First-principles data

Q: What does HSE06 give for a sheet of ordered GaSe₀.₅S₀.₅ (remark: doubtful)?
A: The ionization potential is 6.01 eV.

Task: estimate the PET-OMat-S (machine-learned potential) result for Co₅CuPt₂ (space group P3m1).
Answer: formation energy 0.03 eV per atom

Q: What does PBEsol give for Gd2O3 (space group P-4m2)?
A: The bulk modulus is 112 GPa.
Experimentally, Gd2O3 (C-type cubic, Ia-3) has a bulk modulus of 188 GPa (B0' fixed at 4).

Task: estimate the MACE-MPA-0 (machine-learned potential) result for AuCuSn2 (space group P-6m2) (+1.6% biaxial strain in the (0001) plane, other dimensions held).
Answer: energy relative to the unstrained cell 5.104 meV/atom and mean in-plane stress, positive in tension 2.261 GPa

Task: estimate the r2SCAN result for Ge₂PbSi (space group P4̄m2).
Answer: density 6.084 g/cm³, mean distance to the nearest neighbour 2.513 Å, lattice constant a 4.154 Å, lattice constant c 6.018 Å and mean distance from the Pb site to its 4 nearest neighbours 2.682 Å

Task: estimate the PBEsol result for CGePb₈ (space group Imm2).
Answer: volume 34.4 Å³ per atom

Task: estimate the PBEsol result for D022 Ni₃V (at 4.5 GPa).
Answer: lattice constant a 3.459 Å, lattice constant c 7.067 Å, density 8.916 g/cm³, mean distance to the nearest neighbour 2.446 Å, shortest distance from Ni to its first shell of neighbours 2.446 Å and longest distance from Ni to its first shell of neighbours 2.472 Å
In the lab, Ni3V (D0_22, I4/mmm) at ambient pressure shows a = 3.54, c = 7.22 Å.

Task: estimate the PET-MAD-S 1.6 (machine-learned potential) result for rutile O₂Sn ((001)-plane biaxial strain: -0.8%).
Answer: volume 12.0 Å³ per atom
As measured, unstrained O2Sn (P42/mnm) has a volume of 11.92 Å³/atom (diffraction).

Q: What does r²SCAN+D4 give for CdI₂ (space group P4₂/nmc) (lattice fixed to that of HgI₂)?
A: The mean electron effective mass is 0.26 electron masses.

Q: What does LDA give for CaCdIn₁₀ (space group P6/mmm)?
A: The volume is 27.1 Å³ per atom.

Task: estimate the PBEsol result for NSc (space group F4̄3m) (lattice fixed to that of GaN).
Answer: static dielectric constant 11.8
Experiment gives NSc (Fm-3m) a static permittivity of 29.5 (film, spectroscopic ellipsometry).

Task: estimate the MACE-MPA-0 (machine-learned potential) result for As₄BaFe₄K (space group C2/m) ((100)-plane biaxial strain: +1.5%).
Answer: energy relative to the unstrained cell 2.412 meV/atom and mean in-plane stress, positive in tension 1.280 GPa

Q: What does PBEsol give for MgO₃Zn₂ (space group I4̄m2) ((001)-plane biaxial strain: -2.4%)?
A: The energy relative to the unstrained cell is 4.543 meV/atom and the mean in-plane stress, positive in tension is -2.639 GPa.

Task: estimate the rigid-ion Morse (force field) result for BaSrZrSnO6 (space group Pmmm).
Answer: lowest optical phonon at the zone centre (negative if imaginary) 64.10 cm⁻¹

Task: estimate the PBEsol result for ordered Ir₂Si₀.₅Ge₀.₅ (space group P6̄m2).
Answer: formation energy -0.18 eV per atom

Task: estimate the PBE result for ordered Ta₀.₅Nb₀.₅Mo (space group Pmmm).
Answer: transverse speed of sound in a polycrystal 2.558 km/s and elastic Debye temperature 333.3 K